Comparing methods with experiment: volume

B20 MnSi: calculated: r²SCAN 11.82 Å³/atom; LDA 10.9 Å³/atom; PBE 11.53 Å³/atom | expt.: 11.82 Å³/atom (diffraction); 11.82 Å³/atom (diffraction)
ε-Cu3Sn (Cmcm): calculated: r²SCAN 14.03 Å³/atom; LDA 13.34 Å³/atom; PBE 14.6 Å³/atom | expt.: 14.29 Å³/atom (293 K, diffraction)
C12H14N4 (P-1): calculated: r2SCAN+rVV10 7.85 Å³/atom | expt.: 8.25 Å³/atom (100 K, diffraction)
K2Pt(CN)4Cl2 (P21/c): calculated: r²SCAN 20.17 Å³/atom | expt.: 20.15 Å³/atom (diffraction)
SmZn12 (I4/mmm): calculated: r²SCAN 15.25 Å³/atom | expt.: 15.98 Å³/atom (diffraction)
Os2Ge3 (P-4c2): calculated: r²SCAN 15.5 Å³/atom; LDA 15.06 Å³/atom; HSE06 15.32 Å³/atom | expt.: 15.02 Å³/atom (diffraction)
C14S4F8 (P21/c): calculated: r2SCAN+rVV10 13.31 Å³/atom; r2SCAN+D4 13.67 Å³/atom | expt.: 14.04 Å³/atom (293 K, diffraction)
ScCl3 (R-3): calculated: PBE 30.98 Å³/atom; PBEsol 27.51 Å³/atom; PBE0 30.49 Å³/atom | expt.: 26.11 Å³/atom (293 K, diffraction)